DFT results

Calculations on LaO₃Sc (space group #187) (at 1.5 GPa) with B3LYP yield a computed band gap Eg of 3.3 eV. Measurements on LaO3Sc (Pnma) at ambient pressure find a band gap of 6.0 eV (onset of optical conductivity).

Calculations on β-N₃Na with LDA yield a computed band gap Eg of 3.6 eV.

With LDA, we obtain for Cl₆Cs₂NaV (space group #225) a computed band gap Eg of 0.0 eV. In the lab, Cl6Cs2NaV (Fm-3m) shows a band gap of 2.64 eV (optical absorption).

Calculations on K₂S (space group #225) (under uniaxial strain of +3% in the [111] direction) with GW (G₀W₀@LDA) yield a computed band gap Eg of 4.1 eV.

Calculations on rock-salt IK with SCAN yield a computed band gap Eg of 4.6 eV. As measured, it has a band gap of 6.3 eV.

Calculations on HfMoN₂ (space group #187) with PBE+SOC yield a computed band gap Eg of 0.0 eV.

Calculations on antiperovskite Sr3NSb (space group Pm-3m) (+2.4% biaxial strain in the (111) plane, other dimensions held) with HSE06 yield a computed band gap Eg of 1.0 eV. When unstrained Sr3NSb (Pm-3m) is measured, the band gap is 1.15 eV (powder, diffuse reflectance).

With HSE06, we obtain for AlAs (at 0.5 GPa) a computed band gap Eg of 2.1 eV. Measurements on AlAs (F-43m) at ambient pressure find a band gap of 2.16 eV (approximate).

With PW91, we obtain for NaCl-type SSr (under uniaxial strain of -0.5% in the [001] direction) a computed band gap Eg of 2.4 eV. Experiment gives unstrained SSr (Fm-3m) a band gap of 4.1 eV (298 K).

With r²SCAN, we obtain for Al₂As₃B (space group #119) (-1.5% biaxial strain in (110), no Poisson relaxation) a computed band gap Eg of 1.0 eV.

Calculations on rutile GeO₂ (space group #136) (biaxially strained by +1.5% in the (001) plane) with GW (G₀W₀@PBEsol) yield a computed band gap Eg of 3.5 eV. As measured, unstrained GeO2 (rutile, P42/mnm) has a band gap of 4.68 eV.

With LDA (VWN)+SOC, we obtain for Cu (space group Fm-3m) a computed band gap Eg of 0.0 eV. When it is measured, the band gap is 0 eV (a metal, no gap).